BaGaSn (space group I4₁md) by r2SCAN -> calculated density 5.69 g/cm³, E_hull (compound itself excluded from the hull) 68 meV per atom, energy of cohesion 3.32 eV atom⁻¹, density of states at the Fermi level 0.60 per eV per atom
TiMoPd₆ (space group P6₃/mmc) by r2SCAN -> calculated density 10.87 g/cm³, E_hull (compound itself excluded from the hull) 71 meV per atom, energy of cohesion 4.68 eV atom⁻¹, density of states at the Fermi level 0.49 per eV per atom
Tl3Mg2F7 (space group Cmmm) by G0W0 with spin-orbit coupling -> theoretical bandgap 5.62 eV
GaBr (space group Cmcm) by AFQMC on cohesion (against r2SCAN+rVV10) -> AFQMC correction to the cohesive energy -0.05 eV atom⁻¹
YVGe (space group I4/mmm) by r2SCAN -> formation energy from the elements -0.60 eV atom⁻¹
NaRe2ON3 (space group Pm) by r2SCAN -> mean atomic volume 12.0 Å^3/atom
Hf₄WOsSb₂ (space group I4/mcm), without spin polarization by PBE -> calculated density 13.59 g/cm³, energy of cohesion 6.30 eV atom⁻¹, density of states at the Fermi level 0.90 per eV per atom
NaSrP (space group P63/mmc) by HSE06 -> formation energy from the elements -0.81 eV atom⁻¹
CsCeNi₄As₄ (space group P4/mmm) by r2SCAN -> mean atomic volume 19.9 Å^3/atom
antifluorite K₂PtCl₆ by r2SCAN+rVV10 -> theoretical bandgap 1.95 eV
LiAsSe₂ (space group P2₁/c), start: r²SCAN by G0W0@r2SCAN -> G0W0-corrected r2SCAN minimum direct band gap 1.40 eV, offset of the smallest direct gap above the band gap in G0W0 starting from r2SCAN 0.00 eV [measured: LiAsSe2 (Cc): band gap = 1.11 eV (powder)]
Sr3GeO (space group Pnma) by r2SCAN -> formation energy from the elements -1.60 eV atom⁻¹
CuFeF₆ (space group R32) by PBE -> formation energy from the elements -1.80 eV atom⁻¹
Cs₂TeO₄ (space group P-3m1) by PBE -> total magnetic moment per atom 0.00 μB/atom
Li₄InF₇ (space group F-43m) by HSE06 -> theoretical bandgap 8.11 eV
CsMoCl₄ (space group P4/mbm) by r2SCAN+rVV10 -> theoretical bandgap 1.22 eV